At the PBEsol level, fcc Ir [Fm-3m] shows a bulk elastic modulus of 388 GPa. In experiments on it, the bulk modulus is 355 GPa (fcc).
At the PBEsol level, double perovskite Sr₂ZnWO₆ [P2₁/c, #14] (uniaxial strain ε = +0.75% along [010]) shows a volume per atom of 12 Å^3/atom. When unstrained Sr2ZnWO6 (P21/c) is measured, the volume is 12.52 Å³/atom (diffraction).
According to HSE06@PBE, a 2D form of GaS (under an in-plane biaxial strain of +1.2%) has a computed smallest valence-to-conduction band gap at the same k-point of 2.927 eV.
At the MACE-MPA-0 (machine-learned potential) level, cubic TcO₂ [Fm3̄m, #225] shows an energy relative to the P21/c phase of 304.0 meV atom⁻¹.
At the r2SCAN level, LuAlO3 [R-3c] shows a wavenumber of the lowest-lying optical phonon at the Brillouin zone centre (negative if imaginary) of -73.57 cm-1.
According to r2SCAN, orthorhombic ZrTi₂N₃ [Immm, #71] (ε_biax = -3% in the (001) plane, all other strains zero) has an average nearest-neighbour interatomic distance of 2.089 angstrom, a shortest center-to-vertex distance in the N coordination polyhedron of 2.071 angstrom and a longest N–X distance (X = first-shell neighbor) of 2.211 angstrom.
At the PBEsol level, cubic Pb₂TiSnO₆ [Fm3̄m, #225] shows a reciprocal of the direction-averaged inverse hole effective mass of 0.524 m₀, a Voigt–Reuss–Hill shear modulus of 76.78 GPa, an isotropic Young's modulus in the Voigt–Reuss–Hill (VRH) scheme of 200.5 GPa, an elastic stiffness constant C11 of 294.1 GPa and an elastic stiffness constant C12 of 110.9 GPa.
At the LAK level, SnGe3Se4 [Pm] shows a CBM effective mass of 0.24 m₀.
At the PET-MAD-S 1.6 (machine-learned potential) level, trigonal ZnSiN₂ [P3m1, #156] (biaxially strained by +1% in the (112̄0) plane) shows a wavenumber of the lowest-lying optical phonon at the Brillouin zone centre (negative if imaginary) of 179.4 cm-1.
According to PBEsol, rhombohedral Hf₂Nb₂C₃N [R3m, #160] has a formation energy per atom of -1.1 eV/atom.
According to LDA, rhombohedral V₂Ag₄GaSi [R3̄m, #166] (in the Mn₂Ag₄GaSi lattice) has a computed Eg of 0.0 eV.
According to PBE+U, monoclinic HfTi₂VO₈ [Cm, #8] has a magnetic moment per atom of 0.1 μ_B/atom.
According to PBEsol+D3(BJ), a 2D form of SnSiS₂Se₂ (under an in-plane biaxial strain of -1.2%) (remark: doubtful) has a conduction band minimum below the vacuum level of 5.3 eV.
At the PBE level, monoclinic NiCu₂Al [P2/m, #10] (ε_biax = +1% in the (001) plane, all other strains zero) shows a N(E) within ~0.2 eV of EF of 0.463 states/eV per atom, an average Fermi velocity of 5.214 10⁵ m/s and a strain energy of 1.986 meV atom⁻¹.
At the PBE level, tetragonal GaVO₄ [I4̄m2, #119] shows a lattice parameter a of 3.677 angstrom, a c-axis lattice parameter of 10.05 angstrom, a calculated density of 4.515 g/cm^3 and an average nearest-neighbour interatomic distance of 1.892 angstrom.
According to r2SCAN, trigonal PdAu₃Sn [P3m1, #156] (biaxially strained by -2.25% in the (0001) plane) (remark: doubtful) has a strain energy of 8.030 meV atom⁻¹.
According to PBEsol+D3(BJ), orthorhombic Ca₂In₂O₅ [Ima2, #46] has a volume per atom of 14 Å^3/atom.
At the PET-MAD-S 1.6 (machine-learned potential) level, hexagonal Ru₉Pt [P6̄m2, #187] (ε_biax = -1.5% in the (101̄0) plane, all other strains zero) shows a strain energy of 12.93 meV atom⁻¹ and an average in-plane stress (σxx + σyy)/2 (tensile > 0) of -10.49 GPa.
According to PBE+D3(BJ), SbVF8 [C2/m] (remark: doubtful) has a N(E) within ~0.2 eV of EF of 0.128 states/eV per atom and a spin polarization around the Fermi energy of 19.75 %.
According to PBE, trigonal Al₂InGaO₆ [P3̄m1, #164] has a calculated density of 5.285 g/cm^3, an average nearest-neighbour interatomic distance of 1.930 angstrom, a lattice parameter a of 3.188 angstrom, a c-axis lattice parameter of 11.95 angstrom and an average distance from the Al site to its 5 nearest neighbors of 1.873 angstrom.
At the GW (G0W0 from PBE) level, rhombohedral Bi₂Te₃ [R3̄m, #166] shows a computed Eg of 0.5 eV. Experiment gives Bi2Te3 (R-3m) a band gap of 0.15 eV (300 K).
According to PBE, monoclinic Y₂Fe₃SiGe₄ [C2/c, #15] has a maximum site-projected spin moment of 0.000 μ_B.
According to PET-OMAD-S+D3(BJ) (machine-learned potential), CdSnS2 [R3m] (+0.75% uniaxial strain along [1-100]) has a volume per atom of 25 Å^3/atom.
At the PBEsol level, orthorhombic CrTi₂HfN₄ [Pmmm, #47] (biaxially strained by -1% in the (001) plane) shows a lattice parameter a of 2.995 angstrom, a unit-cell parameter b of 4.252 angstrom, a c-axis lattice parameter of 5.993 angstrom, a calculated density of 8.315 g/cm^3, an average nearest-neighbour interatomic distance of 2.074 angstrom and a shortest center-to-vertex distance in the Ti coordination polyhedron of 2.055 angstrom.
According to PET-OMAD-S (machine-learned potential), monoclinic WHf₂SnS₈ [C2/m, #12] has a bulk elastic modulus of 32 GPa.
According to PBEsol, trigonal InGa₄YN₆ [P3m1, #156] (biaxially strained by -1% in the (0001) plane) has a reciprocal of the direction-averaged inverse hole effective mass of 0.600 m₀, a strain energy of 2.518 meV atom⁻¹ and an average in-plane stress (σxx + σyy)/2 (tensile > 0) of -3.091 GPa.
At the r2SCAN+rVV10 level, monoclinic PbSbS₂Br [C2/m, #12] (uniaxial strain ε = +2% along [100]) shows a reciprocal of the direction-averaged inverse hole effective mass of 0.975 m₀, a strain energy of 1.372 meV atom⁻¹ and an axial stress under uniaxial loading (tensile positive) of 0.788 GPa.
According to r2SCAN, monoclinic Fe₂PtNi [P2/m, #10] has a N(E) within ~0.2 eV of EF of 0.854 states/eV per atom, an average Fermi velocity of 3.364 10⁵ m/s, a spin polarization around the Fermi energy of -64.03 % and a maximum site-projected spin moment of 3.043 μ_B.
At the r2SCAN+rVV10 level, hexagonal BN [P6̄m2, #187] (biaxially strained by +1% in the (0001) plane) shows a computed smallest valence-to-conduction band gap at the same k-point of 5.002 eV. Experiment gives BN (hexagonal (layered), P63/mmc) a smallest direct gap of 6.42 eV (film, 300 K, photocurrent excitation spectroscopy).
According to PBEsol, triclinic LuAgV₄O₁₂ [P1̄, #2] has a computed Eg of 1.5 eV.
At the PBEsol level, orthorhombic BaPbTi₂O₆ [Amm2, #38] shows a lattice parameter a of 7.850 angstrom, a unit-cell parameter b of 5.635 angstrom, a c-axis lattice parameter of 5.692 angstrom, a calculated density of 7.074 g/cm^3, an average nearest-neighbour interatomic distance of 2.031 angstrom and a shortest center-to-vertex distance in the Pb coordination polyhedron of 2.454 angstrom.
According to PBE+rVV10L, rhombohedral ordered Sn₀.₅Ge₀.₅ [R3̄m, #166] has a N(E) within ~0.2 eV of EF of 0.063 states/eV per atom.